{"formula": "MnFe6Co", "sg": "P4/mmm", "case": "ordered, space group P4/mmm, 100% unlike pairs", "xc": "r2SCAN+rVV10", "remark": "doubtful", "energy measured from that of the P4/mmm ordering with an unlike-pair fraction of 0% [meV/atom]": 4.934}
{"formula": "Fe4CoNi5", "sg": "P4/mmm", "xc": "PET-OMat-S (machine-learned potential)", "softest optical mode frequency at q = 0 (negative if unstable) [cm^-1]": 67.57}
{"formula": "MgSnO2", "sg": "Pm", "case": "pressure: 5 GPa", "xc": "PET-MAD-S 1.6+D3(BJ) (machine-learned potential)", "average volume per atom [A^3/atom]": 14.3}
{"formula": "PbMg2SSe2", "sg": "P-3m1", "case": "on the lattice of PbCd2SSe2", "xc": "PET-OMAD-S (machine-learned potential)", "remark": "without LO-TO splitting", "maximum zone-center phonon frequency (no LO-TO splitting) [cm^-1]": 282}
{"formula": "Au2HgSiTe4", "sg": "I-42m", "xc": "PBEsol", "remark": "without LO-TO splitting", "maximum zone-center phonon frequency (no LO-TO splitting) [cm^-1]": 324}
{"formula": "VNbCB", "sg": "R3m", "xc": "PBE", "mass density [g cm⁻³]": 6.530, "mean NN distance [Å]": 2.161, "unit cell dimension a [Å]": 3.109, "length of lattice vector c [Å]": 15.19, "average nearest-neighbor distance at the 6-coordinate B site [Å]": 2.221}
{"formula": "Co4GeSi3", "sg": "R3", "case": "+1% (0001) biaxial strain, out-of-plane dimension fixed", "xc": "PBEsol", "E_strain [meV/atom]": 3.459, "half-trace of the in-plane stress tensor (compression negative) [GPa]": 5.004}
{"formula": "cesium lead trifluoride", "sg": "Pm-3m", "case": "with the lattice vectors of CsCaF3", "xc": "LDA", "electron band mass [mₑ]": 0.31}
{"formula": "Ni8GeSi7", "sg": "Pm", "case": "ε_biax = -1.5% in the (100) plane", "xc": "r2SCAN", "longest Ni bond length in the first coordination shell [Å]": 2.809, "strain perpendicular to the (100) plane [%]": 1.354}
{"formula": "Ca4P2O", "sg": "I4/mmm", "xc": "r2SCAN", "calculated Eg (direct) [eV]": 1.861}
{"formula": "InGa3AlAs5", "sg": "Imm2", "case": "ordered, space group Imm2, 40% unlike pairs", "xc": "PBEsol", "unit cell dimension a [Å]": 4.063, "b lattice parameter [Å]": 4.063, "length of lattice vector c [Å]": 28.82, "mass density [g cm⁻³]": 5.065, "mean NN distance [Å]": 2.476}
{"formula": "alpha-germanium(IV) nitride", "case": "ε_biax = +3% in the (0001) plane", "xc": "PET-MAD-S 1.6 (machine-learned potential)", "E_strain [meV/atom]": 24.48, "half-trace of the in-plane stress tensor (compression negative) [GPa]": 10.25}
{"formula": "wurtzite boron monophosphide", "case": "pressure: 2.5 GPa", "xc": "LDA", "remark": "without LO-TO splitting", "maximum zone-center phonon frequency (no LO-TO splitting) [cm^-1]": 829, "observed": "BP (zinc blende, F-43m) at ambient pressure: highest zone-centre phonon 794 cm⁻¹ (300 K, Raman scattering)"}
{"formula": "LiBiO3", "sg": "R-3", "xc": "SevenNet-0+D3(BJ) (machine-learned potential)", "heat of formation [eV atom⁻¹]": -1.31}
{"formula": "Cr3CN2", "sg": "Immm", "xc": "PET-OMat-S (machine-learned potential)", "remark": "without LO-TO splitting", "maximum zone-center phonon frequency (no LO-TO splitting) [cm^-1]": 622}
{"formula": "InAgSi2O6", "sg": "I-42m", "case": "at 8 GPa", "xc": "LDA", "calculated Eg (direct) [eV]": 1.250}